{"formula": "rhombohedral SrCO3", "sg": "R3m, no. 160", "xc": "DFT-PBEsol", "calculated band gap [eV]": 4.35}
{"formula": "monoclinic HfO2", "case": "at p = 6 GPa", "xc": "DFT-r2SCAN", "a-axis length [Å]": 5.041, "lattice constant b [Å]": 5.180, "lattice parameter c [Å]": 5.186, "ρ [g/cc]": 10.45, "mean nearest-neighbour (NN) spacing [Å]": 2.059, "minimum first-shell distance around O [Å]": 2.029, "observed": "HfO2 (P21/c): a = 5.117, b = 5.175, c = 5.291 Å (on the paper's own axes); HfO2 (monoclinic, baddeleyite type, P21/c) at ambient pressure: density 10.108 g/cm³ (298 K, X-ray density)"}
{"formula": "rhombohedral Cs3Ag3As2", "sg": "R-3m, no. 166", "xc": "PET-OMAD-S (machine-learned potential)", "min. optical phonon freq. at Γ (imag. as negative) [cm^-1]": 36.75}
{"formula": "cubic FrCsBaSrF6", "sg": "F-43m, no. 216", "xc": "AM05", "remark": "doubtful", "hole eff. mass (directional harmonic avg.) [m₀]": 1.448}
{"formula": "rhombohedral CaCoCu2", "sg": "R3m, no. 160", "xc": "PET-OMat-S (machine-learned potential)", "heat of formation [eV/atom]": 0.09}
{"formula": "orthorhombic NaTlSSe", "sg": "I212121, no. 24", "xc": "BLYP", "remark": "doubtful: it relaxed to a cell whose proportions differ from the given one's by over 8%", "calculated band gap [eV]": 0.68}
{"formula": "monoclinic Ba2La2TeS3", "sg": "Cm, no. 8", "xc": "PET-OMAD-S (machine-learned potential)", "incompressibility [GPa]": 56}
{"formula": "tetragonal BaCaIr2N2", "sg": "P-4m2, no. 115", "xc": "HISS", "calculated band gap [eV]": 0.00}
{"formula": "rhombohedral Ta2Cr3Mn", "sg": "R-3m, no. 166", "case": "lattice parameters set to Ta2V3Mn values", "xc": "DFT-r2SCAN", "min. optical phonon freq. at Γ (imag. as negative) [cm^-1]": 120.4}
{"formula": "tetragonal Sr4SbTe2Cl", "sg": "I4/mmm, no. 139", "case": "ε_biax = -2.4% in the (100) plane", "xc": "SevenNet-0+D3(BJ) (machine-learned potential)", "strain energy per atom [meV atom⁻¹]": 10.49, "average in-plane stress (tensile positive) [GPa]": -2.103}
{"formula": "cubic CaMg3", "sg": "Fm-3m, no. 225", "xc": "DFT-PBEsol", "calculated band gap [eV]": 0.00}
{"formula": "cubic CaCl2", "sg": "Fm-3m, no. 225", "xc": "DFT-r2SCAN", "transverse sound velocity vt of the polycrystalline aggregate [km/s]": 2.465, "θD from the mean sound velocity [K]": 281.7}